Calculated properties

r²SCAN run on GaSc3O6 (R3) finished: computed smallest direct gap = 4.991 eV
revTPSS run on Ti4Nb3Al9 (P4/mmm), -1% biaxial strain in the (001) plane finished: density of states within about 0.4 eV of the Fermi level = 0.616 states/eV per atom, mean in-plane stress, positive in tension = -2.368 GPa
PBEsol+D3(BJ) run on spinel Si3N4 finished: computed smallest direct gap = 3.251 eV [measured: band gap = 5.05 eV]
MACE-MPA-0 (machine-learned potential) run on ordered Ge0.5Si0.5C (P3m1), +2.4% equibiaxial strain in (11-20) finished: energy relative to the unstrained cell = 16.92 meV/atom, mean in-plane stress, positive in tension = 9.539 GPa
PET-MAD-S 1.6 (machine-learned potential) run on KLiPbN2 (P-4m2) finished: formation energy = 0.2 eV per atom
SCAN run on HfTiCSi (Pmn21), -1.2% equibiaxial strain in (001) finished: volume = 14 Å³ per atom
HSEsol run on Ti3N2O3 (Cm), +1% equibiaxial strain in (010) finished: computed band gap = 2.7 eV
PBE run on La2LuInO6 (R3) finished: hole mass (harmonic mean over directions) = 1.850 m_e
PBE run on BiTaSe4 (Cmmm) (remark: doubtful: it includes the strain energy of another functional's geometry) finished: formation energy = -0.3 eV per atom
SevenNet-l3i5 (machine-learned potential) run on ScAlO3 (Cm) finished: volume = 11 Å³ per atom [measured: ScAlO3 (Pnma): volume = 9.30 Å³/atom (diffraction)]
PBEsol run on ordered AlP0.25As0.75 (P-43m), under uniaxial strain of +1% in the [001] direction finished: density = 3.378 g/cm³, mean distance to the nearest neighbour = 2.418 Å, shortest distance from Al to its first shell of neighbours = 2.396 Å, longest distance from Al to its first shell of neighbours = 2.454 Å, mean transverse strain = -0.333 %
PBE run on HgTiPt2 (Fm-3m) finished: density = 15.58 g/cm³, mean distance to the nearest neighbour = 2.807 Å, lattice constant a = 6.481 Å, mean distance from the Hg site to its 8 nearest neighbours = 2.807 Å
PBE run on Ti2CoAl3 (P4mm), external pressure of 7.5 GPa finished: computed band gap = 0.0 eV
PBE run on YGaN2 (P-4m2), in the unit cell of InGaN2 finished: computed smallest direct gap = 1.957 eV
PET-OMat-S (machine-learned potential) run on C15 HfNi2 (Fd-3m) finished: lowest optical phonon at the zone centre (negative if imaginary) = 82.62 cm⁻¹
PBEsol run on MgZnO2 (P3m1) (remark: doubtful: it includes the strain energy of another functional's geometry) finished: energy relative to the P4/mmm structure = 4.16 meV/atom
PBEsol run on IrPdNi2Si4 (Pm) finished: density = 8.309 g/cm³, mean distance to the nearest neighbour = 2.339 Å, lattice constant a = 5.324 Å, lattice constant b = 3.390 Å, lattice constant c = 5.850 Å, β of the conventional cell = 90.30 °
HSEsol run on HfSiO4 (P-6m2), -1% equibiaxial strain in (10-10) finished: computed smallest direct gap = 6.385 eV
PBEsol run on ordered Hf0.25Ti0.75Si (Pm), +1% equibiaxial strain in (001) finished: longest distance from Ti to its first shell of neighbours = 2.808 Å, strain normal to the (001) plane = -0.852 %
PBE+D3(BJ) run on PSe (P-3m1) finished: formation energy = 0.0 eV per atom
r²SCAN run on K3FeAs2O8 (C2/c) finished: largest spin moment on one atom = 4.180 μB
PBE run on CoCdSn4 (I4/mcm) finished: volume = 23 Å³ per atom
mBJ run on ScIn3N4 (Pm) finished: computed band gap = 1.7 eV
LDA+U run on Sr2Co2O5 (P4/mmm), ferromagnetic order finished: computed band gap = 0.0 eV